Q: What does SOGGA11 give for GaScN₂ [P4/nmm, #129]?
A: The calculated band gap is 0.6 eV.

Task: estimate the rev-vdW-DF2 result for BiLi₃S₄ [I4̄2m, #121].
Answer: calculated band gap 0.9 eV

Q: What does r²SCAN+D3(BJ)+SOC give for TaW5 [P-1]?
A: The calculated band gap is 0.0 eV.

Q: What does DFT-HSE06 give for L21 SnFe₂Ti?
A: The calculated band gap is 1.6 eV.

Task: estimate the HSEsol result for Hf₂N₂S [P3̄m1, #164] (at 6 GPa).
Answer: calculated band gap 1.6 eV

Q: What does N12 give for Sn₃Pb₃S₄Se₂ [P3m1, #156] (+2% strain along the [0001] axis, no transverse cell relaxation)?
A: The calculated band gap is 0.4 eV.

Q: What does DFT-r2SCAN give for Cd2Zr3O8 [C2/m] (-1.6% uniaxial strain along [001])?
A: The calculated band gap is 3.8 eV.

Task: estimate the TASK result for AlTlZnSe₃Te [P1, #1] (-0.5% equibiaxial strain in (001)).
Answer: calculated band gap 1.2 eV

Task: estimate the DFT-r2SCAN result for NiIrSi₂ [Pmc2₁, #26].
Answer: calculated band gap 0.0 eV

Q: What does DFT-HSE06 give for ZnGeN₂ [R3m, #160]?
A: The calculated band gap is 0.5 eV.
In experiments on ZnGeN2 (Pna21), the band gap is 3.4 eV (direct).

Q: What does GW (G0W0 from HSE06) give for zinc-blende CdS [F-43m]?
A: The calculated band gap is 2.5 eV.
Experimentally, it has a band gap of 2.4 eV (zincblende, 300 K, direct).

Task: estimate the LC-ωPBE result for GaLiC [F4̄3m, #216] (fixed LiAlC cell).
Answer: calculated band gap 6.2 eV

Task: estimate the MS2 result for Rb₃ClBr₂ [P3̄m1, #164] (at 0.5 GPa).
Answer: calculated band gap 5.1 eV

Q: What does DFT-PBEsol give for SnLu₄C₂Sb [P6̄m2, #187]?
A: The calculated band gap is 0.0 eV.

Task: estimate the HISS result for NbPt2 [Immm] (+4.5% shear strain between [100] and [001]).
Answer: calculated band gap 0.0 eV

Task: estimate the CAM-B3LYP result for AlBAs2 [R3m] (-3% uniaxial strain along [1-100]) (remark: doubtful: the step to a band edge, which was taken from another method's bands, may not hold here).
Answer: calculated band gap 3.8 eV

Task: estimate the PBEsol+DMFT result for VWTi2Si4 [Pmm2].
Answer: calculated band gap 0.0 eV

Q: What does DFT-HSE06 give for BN [F-43m] (+2.25% shear strain between [110] and [001])?
A: The calculated band gap is 5.7 eV.
Experiment gives unstrained BN (zinc blende, F-43m) a band gap of 6.2 eV (soft x-ray emission spectroscopy).

Task: estimate the RS-DDH result for IrLiRb₂I₆ [P3̄m1, #164] (at 2 GPa).
Answer: calculated band gap 3.0 eV

Task: estimate the DFT-HSE06 result for In2AlP3 [Imm2].
Answer: calculated band gap 2.1 eV

Q: What does PBE0 give for RbKNaBi [F-43m]?
A: The calculated band gap is 1.2 eV.

Q: What does DFT-PBEsol give for ZnO [P3m1] (+1.2% biaxial strain in the (0001) plane)?
A: The calculated band gap is 0.6 eV.
Experimentally, unstrained ZnO (wurtzite, P63mc) has a band gap of 3.37 eV.

Q: What does DFT-HSE06 give for HgMn₄SeTe₄ [I4̄, #82] (fixed Cd₄HgSeTe₄ cell)?
A: The calculated band gap is 1.2 eV.

Task: estimate the DFT-PBEsol result for SnIn₂Pd₂ [P3̄m1, #164].
Answer: calculated band gap 0.0 eV

Q: What does DFT-HSE06 give for Sr₄N₂Se [Cmcm, #63]?
A: The calculated band gap is 1.2 eV.

Q: What does WC give for Ba2TaMnO6 [Fm-3m] (remark: not the ground state)?
A: The calculated band gap is 0.0 eV.

Task: estimate the DFT-HSE06 result for BSiPN₄ [R3, #146] (+4.5% biaxial strain in (101̄0), no Poisson relaxation).
Answer: calculated band gap 5.2 eV

Task: estimate the DSH+SOC result for Lu₂Ba₂O₅ [P4/mmm, #123] (at 4 GPa).
Answer: calculated band gap 4.7 eV

Q: What does OFR2 give for In₃S [R3̄m, #166]?
A: The calculated band gap is 0.0 eV.

Q: What does DFT-HSE06 give for RbO2Cl [Cmcm]?
A: The calculated band gap is 4.2 eV.

Task: estimate the AM05 result for InAlMgS₄ [P222, #16].
Answer: calculated band gap 1.9 eV

Task: estimate the WC result for Be₂SSe [I4̄2d, #122] (at 16 GPa).
Answer: calculated band gap 3.3 eV